DFT results

DFT (r2SCAN) predicts that LiMgSBr (P4/nmm) has a density of 3.12 g/cm³ and an energy above competing phases of 32 meV/atom.
r²SCAN+rVV10 gives LiSH (lithium hydrogen sulfide) (No. 160) a volume of 15.3 Å³ per atom. In experiments on LiSH (Ama2), the volume is 15.90 Å³/atom (diffraction).
DFT (r2SCAN) predicts that KMo<sub>2</sub>S<sub>4</sub> (No. 2) has a net moment of 0.00 μB per atom.
r²SCAN+rVV10 gives Ge<sub>2</sub>S<sub>3</sub> (No. 9) a net moment of 0.00 μB per atom.
DFT (r2SCAN) gives CuZrTe<sub>2</sub> (No. 6) a largest atomic moment of 0.56 μB and a size of the spin polarisation at Fermi level of 40 %.
DFT (r2SCAN) gives LiMgVO4 (Cmcm) a lattice thermal conductivity in its best direction at 300 K by the Boltzmann equation in r2SCAN of 8.90 W/(m K), a free path beyond which half of the heat is carried at 300 K by the Boltzmann equation in r2SCAN of 22.6 nm, a mean lattice thermal conductivity with one isotope of each element at 300 K by the Boltzmann equation in r2SCAN of 8.30 W/(m K) and a share of the heat-carrying phonons' scattering that is by four-phonon collisions at 300 K by the Boltzmann equation in r2SCAN of 8 %.
DFT (r2SCAN) gives Ir<sub>4</sub>Zn<sub>3</sub>Ge (No. 229) a density of 15.83 g/cm³, a cohesive energy of 4.83 eV/atom and a states at Fermi level of 0.238 per eV per atom.
hybrid DFT (HSE06) gives Ca<sub>2</sub>Ga<sub>2</sub>O<sub>2</sub>Se<sub>3</sub> (No. 164) a calculated band gap of 0.64 eV.
DFT (r2SCAN) predicts that TaTe<sub>3</sub> (No. 11) has a root-mean-square Fermi velocity of 6.87 10⁵ m/s and a difference between the highest and the lowest plasma frequency in r2SCAN of 4.45 eV.
DFT (r2SCAN) predicts that YFeIr (No. 74) has a net moment of 0.89 μB per atom.
DFT (r2SCAN) gives Cs4Na3NbAs4 (P-42m) a density of 4.08 g/cm³, an energy above competing phases of -45 meV/atom and a cohesive energy of 2.66 eV/atom.
DFT (r2SCAN) predicts that Lu<sub>2</sub>Cd<sub>3</sub>Sn<sub>3</sub> (No. 166) (wavelength: 633, thickness: 10) has a mean absorption of a small sphere in water from 400 to 700 nm of 13.0 μm² per μm³, a mean absorption of a small sphere in water from 700 to 1350 nm of 3.1 μm² per μm³ and a mean ε2 of the transitions between bands from 800 to 2500 nm of 56.8.